First-principles data

G0W0@r²SCAN predicts that Sr3BeO4 (R-3c) has a calculated QP gap at the G0W0 level of 5.66 eV.

r²SCAN+rVV10 predicts that LiPt2 (P-3m1) has a ρ of 15.48 g/cm³, a cohesive energy of 4.98 eV atom⁻¹ and a total DOS at the Fermi energy of 0.448 per eV per atom.

r2SCAN gives GaNiSi (Pnma) a magnetic moment of 0.00 Bohr magnetons per atom.

r2SCAN gives Ac2InAlO6 (R-3) a ΔEf of -3.16 eV atom⁻¹.

r2SCAN predicts that GePtTh (F-43m) has a cell volume per atom of 24.2 Å3/atom.

r2SCAN gives Ca12O25Te4 (P1) a ΔEf of -2.53 eV atom⁻¹.

r²SCAN with spin-orbit coupling predicts that As2S6Sr3 (R3c) has a VBM spin splitting (r2SCAN) of 0.000 meV, a r2SCAN spin splitting at the conduction band minimum of 3 meV and a valley splitting Δv of the valence band edge at the r²SCAN level of 0.000 meV.

HSE06, as a correction to r²SCAN+rVV10 predicts that F6MgSn(01-12) surface (R-3) (against: CdTe) has an IP (HSE06) of 12.58 eV and a HSE06 electron affinity of 5.08 eV.

r2SCAN predicts that In4Al4Se3S5 (Cc) has a cell volume per atom of 26.9 Å3/atom.

LDA gives Hf5Sb3 (I4/mcm) a ΔEf of -0.56 eV atom⁻¹.

r²SCAN+rVV10 gives As4C16Hf15Ti4 (R-3m) a cell volume per atom of 13.4 Å3/atom.

r2SCAN gives O7V2Zn2 (P2_1/c) a cell volume per atom of 11.7 Å3/atom. When O7V2Zn2 (C2/m) is measured, the volume is 12.71 Å³/atom (diffraction).

r²SCAN+rVV10 predicts that CsCuHg2Si2Te6 (P-1) has a magnetic moment of 0.00 Bohr magnetons per atom.

r2SCAN predicts that Si4N5 (C2/m) has a cell volume per atom of 11.5 Å3/atom.

HSE06+D3 gives GeLuSe3 (P2_1/c) a cell volume per atom of 23.2 Å3/atom.

HSE06 gives Bi16CuO56Zr15 (P1) a calculated VBM–CBM gap of 0.70 eV.